Computed values

α-GeSe (Pnma, #62) by rev-vdW-DF2 → volume 23.4 Å³/atom [observed: volume = 22.57 Å³/atom (diffraction)]
HfZr3O8 (P-4m2), N substituting for O (site 2 of 4), 12.5% N by PBE → net spin moment of the cell 1 μB, largest spin moment on one atom 0.624 μB
GeBi2Se2Te2 (R3m) by rev-vdW-DF2 → volume 29.7 Å³/atom
CuO (P42/mmc), F substituting for O, 1 in 16 by PBE → substitution energy -0.52 eV
monoclinic GaTe (C2/m, #12), two-dimensional (2D) nanosheet, 1 layer by MACE-MPA-0+D3(BJ) (machine-learned potential) → cleavage energy 0.33 J/m2
Al₃GaIn₂N₆ (P3m1, #156), C_N defect (site 4 of 6), 1 in 18 by r2SCAN → lattice constant a 3.271 Å, lattice constant c 15.98 Å, mean distance from the doped site to its 4 nearest neighbours 2.014 Å, change in volume per atom 0.989 %
(11-20)-oriented CdPbSeTe surface (R3m, #160), 8.7 Å film by WC → electron affinity 3.55 eV
Zn4S3Te (Amm2) by r2SCAN → volume 21.5 Å³/atom
Ge₂N₄Si (P2₁/m, #11), neutral V_Si defect, 28-atom cell, from the pure elements by PET-OMat-S (machine-learned potential) → formation energy 11.23 eV
(010)-oriented Al₂As₂InP surface (Cm, #8), 8.1 Å film by HSE06@PBE → theoretical band gap 1.93 eV
(10-10)-oriented Ba₄CdHgSn₂ surface (R-3m, #166), 3.5 Å film by HSE06+D3(BJ)-ATM → work function 2.67 eV
NZr (I4/mmm, #139), C_N defect, under -0.75% of biaxial strain in the (001) plane, 6.25% C by PBE → density of states within about 0.4 eV of the Fermi level 0.317 states/eV per atom
CuTiW (P3m1, #156), neutral Ti_W defect, 27-atom cell, from the pure elements by r2SCAN → formation energy -0.44 eV
(001)-oriented MnP-type NiSi surface, 5.6 Å film by PBE → work function 4.34 eV [observed: NiSi (Pnma): work function = 4.82 eV]
(100)-oriented PdPtSi₂ surface (Pmn2₁, #31), 7.1 Å film by PBE → work function 4.77 eV
HfWO5 (Pm), N substituting for O (site 3 of 5), under +2% of biaxial strain in the (100) plane (on the ordered crystal's own axes), 20% N by r2SCAN (remark: doubtful) → density of states within about 0.4 eV of the Fermi level 0.488 states/eV per atom
AsGe₅P₅Si, neutral As_P defect (site 3 of 5) in a sheet, 36-atom cell, from the pure elements by PBE → formation energy -0.02 eV
Cd₂Mg₃Te₆Zn (Cm, #8) by PET-OMat-S (machine-learned potential) → formation energy -0.67 eV/atom
orthorhombic AlCsH₄, Co_Al defect, 1 in 4 by r2SCAN (remark: doubtful: it includes the strain energy of another functional's geometry) → substitution energy 0.87 eV
(100)-oriented Fe₃Ni₂Pt surface (Cmmm, #65), 5.5 Å film by PBE → magnetic moment 1.79 μB/atom
GeTe, sheet by HSE06 → ionization potential 4.55 eV
GaS (R-3m, #166), two-dimensional (2D) nanosheet, 3 layers by r2SCAN+D3(BJ) → ionization potential 6.01 eV [observed: GaS (P63/mmc): ionisation energy = 6.5 eV]
AuLiSn, (10-10) thin film, about 8 Å thick by PBEsol → work function 4.45 eV
Mg4Ni3 (C2/m), (110) surface, 11.4 Å film by PET-OMat-S (machine-learned potential) → surface energy 1.03 J/m2